Measurements on HfC (Fm-3m) find a Debye temperature of 552 K (NaCl type, from elastic constants). PET-OMAD-S (machine-learned potential) gives NaCl-type HfC an isotropic aggregate V_P of 5.841 km s⁻¹, a shear sound speed (polycrystalline) of 3.520 km s⁻¹ and a Debye temperature from elastic constants of 502.7 K.

PBEsol gives SnCd3Zn4O8 (Cm) a volumetric mass density of 6.397 g/cm^3, a ⟨d_NN⟩ of 2.018 Å, a lattice parameter a of 12.23 Å, a lattice constant b of 6.747 Å, a c-axis length of 5.323 Å and a β angle of the conventional unit cell of 91.77 deg.

SevenNet-0 (machine-learned potential) predicts that Hf2ZrSiO8 (Pmm2) has a mean atomic volume of 10.8 Å3/atom.

PET-OMat-S (machine-learned potential) gives CuPt-ordered InGaAs2 (R3m) (+1.2% biaxial strain in the (0001) plane) an E_strained − E_unstrained of 2.719 meV per atom and a mean in-plane normal stress in the tension-positive convention of 1.328 GPa.

MACE-MPA-0 (machine-learned potential) gives Al4MgZnS8 (F-43m) a lowest optical phonon frequency at Γ (imaginary shown as negative) of 121.3 cm-1.

PBEsol predicts that Ru5Pt (P-6m2) has a computed band gap of 0.00 eV.

PBEsol gives Zr3C (P6322) a ΔE_f of -0.43 eV atom⁻¹.

r2SCAN+D3(BJ) gives SnSi2 (Cm) (+3.6% [100] uniaxial strain) a mean atomic volume of 24.8 Å3/atom.

HSE06@PBE gives Bi3AsO7 (P-1) a computed minimum vertical band gap of 3.398 eV.

LAK predicts that Nb5Pt3Si8 (Pm) has an electronic density of states near the Fermi level (within about 0.4 eV) of 0.400 states/eV per atom.

PBE gives TiCrAlC (P-6m2) (P3m1 order with 0% unlike pairs) an electronic density of states near the Fermi level (within about 0.4 eV) of 0.599 states/eV per atom.

PBE gives zeta-Fe2N-type W2C an electronic density of states near the Fermi level (within about 0.4 eV) of 0.492 states/eV per atom.

PET-MAD-S 1.6 (machine-learned potential) predicts that Hg2AsCl (P3m1) (remark: without LO-TO splitting) has a highest phonon wavenumber at q = 0 (without LO–TO splitting) of 204 cm-1.

When HfO2 (Fm-3m) at ambient pressure is measured, the volume is 11.15 Å³/atom (diffraction). rSCAN gives cubic HfO2 (under an applied pressure of 4 GPa) a mean atomic volume of 10.4 Å3/atom.

PBE gives In2GaAlO6 (R3) (-2.4% [1-100] uniaxial strain) an average electron effective mass of 0.22 m_0.

GFN1-xTB (tight binding) gives B4NP3 (R3m) a lowest optical phonon frequency at Γ (imaginary shown as negative) of 162.1 cm-1.